DFT results

| crystal | symmetry | system | method | remark | result | observed |
|---|---|---|---|---|---|---|
| CNbP2Ti2 | P3m1 | - | DFT (PBEsol) | - | density of states within about 0.2 eV of the Fermi energy 0.594 states/eV per atom | - |
| ordered W0.8Mo0.2N | Cm | - | PET-MAD-S 1.6 (machine-learned potential) | - | V/N 10.1 Å³ per atom | - |
| AlAuLu | F-43m | - | DFT (r2SCAN) | - | lowest zone-center optical phonon frequency (negative if imaginary) 127.6 cm^-1 | - |
| ordered Ge0.25Si0.75O2 | P-4 | +0.8% isotropic strain within the (001) plane | DFT (PBEsol) | - | out-of-plane strain ε_⊥ for the (001) orientation -0.392 % | - |
| NSZr2 | P4/mmm | - | SevenNet-0 (machine-learned potential) | - | G_VRH 51.39 GPa; isotropic Young's modulus in the Voigt–Reuss–Hill (VRH) scheme 141.5 GPa; second-order elastic constant C11 259.0 GPa; second-order elastic constant C12 199.4 GPa; second-order elastic constant C13 116.6 GPa; second-order elastic constant C33 335.0 GPa | - |
| Ba2ZrNbO6 | P4/mmm | - | MACE-MPA-0 (machine-learned potential) | - | bulk modulus 149 GPa | - |
| RhCu | P-6m2 | - | SevenNet-l3i5 (machine-learned potential) | - | V/N 13.3 Å³ per atom | - |
| MoP3TaW | P3m1 | - | DFT (PBEsol) | - | theoretical density 10.48 g/cm^3; mean nearest-neighbor separation 2.457 Å; cell length a 3.232 Å; c 9.694 Å; average nearest-neighbor distance at the 6-coordinate W site 2.452 Å | - |
| Be2ClN2Y | P-6m2 | +0.8% isotropic strain within the (0001) plane | DFT (PBE) | - | V/N 12.1 Å³ per atom | - |
| MnFe5Sn2Ge2 | Cm | +1% uniaxial strain along [100] | DFT (PBE) | - | first-shell Sn bond distance (max.) 3.007 Å; average Poisson strain -0.278 % | - |
| CHf2N4Ti3 | R-3m | - | DFT (PBEsol) | - | calculated E_g 0.00 eV | - |
| K2HgTiTe4 | I-42m | -1.5% biaxial strain in the (001) plane | DFT (PBE) | - | calculated E_g 1.03 eV | - |
| iron (Fe) | Fm-3m | - | RPBE | doubtful | density of states within about 0.2 eV of the Fermi energy 1.796 states/eV per atom; mean carrier speed at the Fermi energy 3.439 10⁵ m/s; G_VRH 165.9 GPa; isotropic Young's modulus in the Voigt–Reuss–Hill (VRH) scheme 411.7 GPa; second-order elastic constant C11 400.6 GPa; second-order elastic constant C12 196.5 GPa | Fe (Im-3m): shear modulus = 81.6 GPa (293 K, soft), Young's modulus = 207 GPa (ingot iron) |
| ZrNiAl-type HfPRu | - | -2% isotropic strain within the (11-20) plane | DFT (PBEsol) | - | density of states within about 0.2 eV of the Fermi energy 0.565 states/eV per atom; direction-averaged in-plane stress σ_ip (positive for tension) -8.604 GPa | - |
| LiMg7 | P-6m2 | - | DFT (PBEsol) | - | enthalpy of formation -0.02 eV/atom | - |
| ordered Sc0.25Ga0.25Al0.5N | P-42m | - | DFT (PBEsol) | - | second-order elastic constant C13 151.0 GPa; second-order elastic constant C33 243.3 GPa; second-order elastic constant C44 109.5 GPa | - |
| KSbSe2 | P2/c | -4.5% biaxial strain in the (100) plane, other dimensions held | DFT (PBE) | without LO-TO splitting | maximum zone-center phonon frequency (no LO-TO splitting) 211 cm^-1 | - |
| GeSi3TaTi | C2 | under 6 GPa pressure | MS2 | - | density of states within about 0.2 eV of the Fermi energy 0.237 states/eV per atom | - |
| hexagonal tungsten trioxide | P6/mmm | - | DFT (PBE) | - | G_VRH 112.9 GPa; isotropic Young's modulus in the Voigt–Reuss–Hill (VRH) scheme 279.5 GPa; second-order elastic constant C11 373.5 GPa; second-order elastic constant C12 87.66 GPa; second-order elastic constant C13 30.98 GPa | - |
| niobium (Nb) | Im-3m | - | DFT (r2SCAN) | - | V/N 18.3 Å³ per atom | volume = 18.56 Å³/atom (diffraction) |
| CoCuIn | P3m1 | - | DFT (PBEsol) | - | density of states within about 0.2 eV of the Fermi energy 0.737 states/eV per atom | - |
| BiLi2NbSe6 | P4/m | under 1 GPa pressure | DFT (PBEsol) | - | ΔV/V -1.698 % | - |
| CsF6RbZr | P-3m1 | +1.5% uniaxial deformation along [1-100], cell otherwise fixed | DFT (PBEsol) | - | calculated E_g 6.93 eV | - |
| ScPb2BiO6 | P4/mmm | - | hybrid DFT (HSE06) | - | calculated E_g 1.11 eV | - |
| α-tantalum hemicarbide | - | +1.2% isotropic strain within the (0001) plane | DFT (LDA) | - | electronic DOS g(E_F) 0.227 states/eV per atom; mean carrier speed at the Fermi energy 4.165 10⁵ m/s; energy difference ΔE with respect to the unstrained lattice 7.133 meV atom⁻¹; direction-averaged in-plane stress σ_ip (positive for tension) 7.049 GPa | - |
| TaMoO4 | P-421m | - | PET-OMat-S (machine-learned potential) | doubtful: it relaxed to a cell whose proportions differ from the given one's by over 8% | G_VRH 86.40 GPa; isotropic Young's modulus in the Voigt–Reuss–Hill (VRH) scheme 227.2 GPa; second-order elastic constant C11 261.4 GPa; second-order elastic constant C12 183.9 GPa; second-order elastic constant C13 146.9 GPa; second-order elastic constant C33 368.1 GPa | - |
| ordered Zn0.5Cd0.5Te | P-4m2 | +2.4% isotropic strain within the (001) plane | DFT (LDA) | - | out-of-plane strain ε_⊥ for the (001) orientation -3.014 % | - |
| ordered Ta0.5Nb1.5CN | Pm | - | DFT (r2SCAN) | - | cell length a 5.199 Å; lattice parameter b 3.002 Å; c 5.725 Å; theoretical density 9.510 g/cm^3; mean nearest-neighbor separation 2.225 Å; lattice angle β of the conventional cell 90.09 degrees | - |
| PdFePtNi | Pmmm | - | DFT (LDA) | - | density of states within about 0.2 eV of the Fermi energy 1.016 states/eV per atom; mean carrier speed at the Fermi energy 2.770 10⁵ m/s; spin polarization near E_F -56.29 %; maximum local spin moment 2.960 Bohr magnetons | - |
| ordered Sb2S1.5Se1.5 | - | free-standing 2D crystal, under an in-plane biaxial strain of +2% | DFT (r2SCAN) | doubtful | conduction band minimum below the vacuum level 4.70 eV | - |
| CN3Ti4 | Pmmm | - | DFT (r2SCAN) | - | enthalpy of formation -1.75 eV/atom | - |
| schuetteite (Hg3O6S) | P3121 | -1.2% isotropic strain within the (0001) plane | rev-vdW-DF2 | - | hole effective mass (harmonic mean over directions) 1.583 m₀; energy difference ΔE with respect to the unstrained lattice 2.463 meV atom⁻¹; direction-averaged in-plane stress σ_ip (positive for tension) -2.020 GPa | - |